{"formula": "barium zirconate", "sg": "I4/mcm", "xc": "WC", "remark": "doubtful", "harmonic average of the effective mass of holes over crystal directions [m_e]": 1.276}
{"formula": "rock-salt rubidium bromide", "xc": "PBE0", "calculated energy gap [eV]": 6.17, "experiment": "band gap = 7.5 eV (at an uncertain temperature)"}
{"formula": "Hf3N7Ti4", "sg": "R-3m", "xc": "PET-MAD-S 1.6 (machine-learned potential)", "formation energy per atom [eV per atom]": -1.93}
{"formula": "LuScSi2O7", "sg": "C2", "xc": "MACE-MPA-0 (machine-learned potential)", "G_VRH [GPa]": 69.95, "E_VRH [GPa]": 182.1, "polycrystalline Poisson's ratio ν (Hill average)": 0.301, "speed of sound (longitudinal, polycrystalline) [km/s]": 7.176, "polycrystalline transverse sound velocity [km/s]": 3.826, "elastic Debye temperature θD [K]": 551.9}
{"formula": "B2Nb2Ta", "sg": "P4/mbm", "case": "(001) biaxial strain, ε = +3%", "xc": "revTPSS", "density of states within about 0.2 eV of the Fermi energy [states/eV per atom]": 0.320}
{"formula": "AlGaIn2O6", "sg": "P-6m2", "xc": "PBE", "ε(0)": 11.9}
{"formula": "BaCuFSe", "sg": "P4/nmm", "xc": "LDA", "harmonic average of the effective mass of holes over crystal directions [m_e]": 0.614}
{"formula": "BiInPt6", "sg": "P4/mmm", "case": "uniaxial strain ∥ [001]: +1.5%", "xc": "SevenNet-0 (machine-learned potential)", "cell volume per atom [A^3/atom]": 17.5}
{"formula": "zirconium ditelluride", "sg": "P-3m1", "case": "fixed IrTe2 cell", "xc": "LDA", "electronic DOS g(EF) [states/eV per atom]": 0.377, "average band velocity magnitude at EF [10⁵ m/s]": 3.626}
{"formula": "sulfur", "sg": "P3_121", "xc": "SevenNet-0 (machine-learned potential)", "remark": "doubtful: it relaxed to a cell whose proportions differ from the given one's by over 8%", "cell volume per atom [A^3/atom]": 31.4, "experiment": "S (Fddd): volume = 25.78 Å³/atom (diffraction)"}
{"formula": "LiNaO6Ta2", "sg": "R3", "xc": "HSE06", "calculated energy gap [eV]": 6.14}
{"formula": "A15 V3Ga", "sg": "Pm-3n", "xc": "BLYP", "formation energy per atom [eV per atom]": -0.10}